DFT results

Task: estimate the r2SCAN meta-GGA result for CaS2 (space group Cmcm).
Answer: formation energy from the elements -1.48 eV per atom

Task: estimate the PET-OMAD-S (machine-learned potential) result for tetragonal Pt<sub>2</sub>BaAs<sub>2</sub> (space group No. 139) (remark: without LO-TO splitting).
Answer: highest-frequency Γ mode without LO–TO splitting 202 cm⁻¹

Task: estimate the GGA-PBEsol result for monoclinic Ti<sub>4</sub>CN<sub>3</sub> (space group No. 10).
Answer: formation energy from the elements -1.54 eV per atom

Task: estimate the optB88-vdW result for Ag2CdI4 (space group P-42m).
Answer: CBM effective mass 0.24 m_e

Q: What does DFT-LDA give for orthorhombic AlIn<sub>4</sub>PAs<sub>4</sub> (space group No. 44)?
A: The average volume per atom is 25.9 Å³/atom.

Q: What does PET-OMat-S (machine-learned potential) give for monoclinic Sn<sub>4</sub>Ni<sub>3</sub> (space group No. 12) (at 5 GPa)?
A: The average volume per atom is 17.4 Å³/atom.
Experimentally, Sn4Ni3 (C2/m) at ambient pressure has a volume of 17.86 Å³/atom (diffraction).

Q: What does SG4 give for BeCdGe2Bi4 (space group I-4)?
A: The formation energy from the elements is 0.28 eV per atom.

Task: estimate the BEEF-vdW result for orthorhombic Cd<sub>3</sub>HgO<sub>4</sub> (space group No. 47) (-1.5% uniaxial strain along [010]).
Answer: elastic strain energy 0.988 meV per atom and longitudinal stress in uniaxial tension (+) or compression (−) -1.450 GPa

Task: estimate the r2SCAN+SOC result for tetragonal Ge<sub>9</sub>Si (space group No. 82).
Answer: average volume per atom 22.5 Å³/atom

Q: What does HSE06 hybrid DFT give for trigonal CuYMgP<sub>2</sub> (space group No. 156)?
A: The computed energy gap is 0.77 eV.

Q: What does GGA-PBEsol give for tetragonal AuRbH<sub>3</sub> (space group No. 139)?
A: The formation energy from the elements is -0.22 eV per atom.

Q: What does EAM (force field) give for L12 AgPt<sub>3</sub> (space group No. 221) (+1.6% uniaxial strain along [001], other dimensions held) (remark: without LO-TO splitting)?
A: The highest-frequency Γ mode without LO–TO splitting is 182 cm⁻¹.

Task: estimate the HSE12s+SOC result for PtSi4C4Sn (space group P3m1) (+0.5% biaxial strain in the (11-20) plane).
Answer: computed energy gap 0.00 eV

Q: What does GGA-PBEsol give for trigonal Zn<sub>5</sub>MgS<sub>3</sub>Se<sub>3</sub> (space group No. 156)?
A: The reciprocal of the direction-averaged inverse hole effective mass is 0.341 m_e, the G<sub>VRH</sub> is 26.52 GPa, the Hill Young's modulus E<sub>H</sub> is 70.29 GPa, the elastic modulus C<sub>11</sub> is 106.0 GPa and the elastic modulus C<sub>12</sub> is 51.45 GPa.

Task: estimate the optB86b-vdW result for hexagonal Ga<sub>2</sub>Pt<sub>3</sub>Sr (space group No. 191).
Answer: formation energy from the elements -0.87 eV per atom

Task: estimate the GGA-PBEsol result for cubic Si<sub>4</sub>C<sub>3</sub>Ge (space group No. 215) (-1.5% biaxial strain in the (001) plane).
Answer: ρ(300 K) 39.7 micro-ohm cm

Task: estimate the LAK result for cubic NiMn<sub>3</sub> (space group No. 221) (remark: doubtful).
Answer: Fermi-surface average of v<sub>F</sub> 2.912 10⁵ m/s

Q: What does PET-OMAD-S (machine-learned potential) give for tetragonal ZrY<sub>2</sub>As<sub>3</sub> (space group No. 139)?
A: The elastic modulus C<sub>44</sub> is 35.24 GPa, the Poisson's ratio (Voigt–Reuss–Hill average) is 0.258, the polycrystalline longitudinal sound velocity is 5.166 km s⁻¹, the speed of sound (shear waves, polycrystal) is 2.950 km s⁻¹ and the Debye temperature derived from elastic moduli is 347.8 K.

Q: What does GGA-PBEsol give for η-AuSn4 (space group Ccce) (+1.6% uniaxial strain along [100])?
A: The electronic DOS in a window of about ±0.2 eV centered on the Fermi energy is 0.455 states/eV per atom and the longitudinal stress in uniaxial tension (+) or compression (−) is 0.857 GPa.

Q: What does HSE06 hybrid DFT give for monoclinic Au<sub>2</sub>KCs<sub>3</sub>P<sub>2</sub> (space group No. 6)?
A: The formation energy from the elements is -0.47 eV per atom.

Task: estimate the GGA-PBEsol result for Si2GeC (space group Cm).
Answer: electronic DOS in a window of about ±0.4 eV centered on the Fermi energy 0.087 states/eV per atom and highest phonon frequency at q = 0 for the cell used in the calculation 791.8 cm⁻¹

Task: estimate the GGA-PBEsol result for orthorhombic Ga<sub>3</sub>IrLa (space group No. 42).
Answer: electronic DOS in a window of about ±0.4 eV centered on the Fermi energy 0.560 states/eV per atom

Q: What does PET-OMAD-S (machine-learned potential) give for tetragonal InP (space group No. 136)?
A: The direction-averaged lattice contribution to the thermal conductivity at 300 K is 21.03 W m-1 K-1, the κ<sub>L</sub> (⊥ c, 300 K) is 18.86 W m-1 K-1, the lattice thermal conductivity in the c direction at 300 K is 25.37 W m-1 K-1 and the average lattice thermal conductivity of the isotopically pure crystal at 300 K is 21.10 W m-1 K-1.
When InP (F-43m) is measured, the thermal conductivity is 67 W/(m K) (298 K). When InP (cubic, F-43m) is measured, the thermal conductivity is 70 W/(m K). When InP (zincblende, F-43m) is measured, the thermal conductivity is 0.7 W/(cm K) (300 K).

Task: estimate the HSE06 hybrid DFT result for ZrPtPdIn (space group Imm2).
Answer: average volume per atom 17.8 Å³/atom

Q: What does HSE06 hybrid DFT give for orthorhombic Mo<sub>9</sub>W<sub>2</sub>Nb (space group No. 71) (-1.5% biaxial strain in the (010) plane)?
A: The computed energy gap is 0.00 eV.

Q: What does GGA-PBEsol give for tetragonal BiAgSr (space group No. 109) (at 4 GPa) (remark: without LO-TO splitting)?
A: The highest-frequency Γ mode without LO–TO splitting is 179 cm⁻¹.

Q: What does GGA-PBEsol give for CuAgIn2Se2Te2 (space group P1) (+1.5% shear strain between [010] and [100]) (remark: without LO-TO splitting)?
A: The highest-frequency Γ mode without LO–TO splitting is 201 cm⁻¹.

Q: What does vdW-DF3-opt1 give for graphite (C) (space group No. 194) (-1% uniaxial strain along [1-100])?
A: The elastic strain energy is 3.106 meV per atom and the longitudinal stress in uniaxial tension (+) or compression (−) is -10.64 GPa.

Q: What does r2SCAN+D3(BJ) give for orthorhombic Ga<sub>3</sub>InPSb<sub>2</sub>As (space group No. 25)?
A: The ΔE<sub>mix</sub> vs. Pmm2 InGa<sub>3</sub>PAs<sub>3</sub> and Pmm2 InGa<sub>3</sub>PSb<sub>3</sub> is 35.38 meV per atom.

Task: estimate the SCAN result for orthorhombic Hf<sub>3</sub>CO<sub>2</sub> (space group No. 71) (-1% biaxial strain in the (001) plane).
Answer: electronic DOS in a window of about ±0.2 eV centered on the Fermi energy 0.267 states/eV per atom

Task: estimate the GGA-PBEsol result for Rb5BrI4 (space group I4/mmm).
Answer: computed energy gap 3.75 eV

Q: What does HSE03 give for tetragonal Cu<sub>2</sub>NiSc<sub>3</sub> (space group No. 123)?
A: The computed energy gap is 0.00 eV.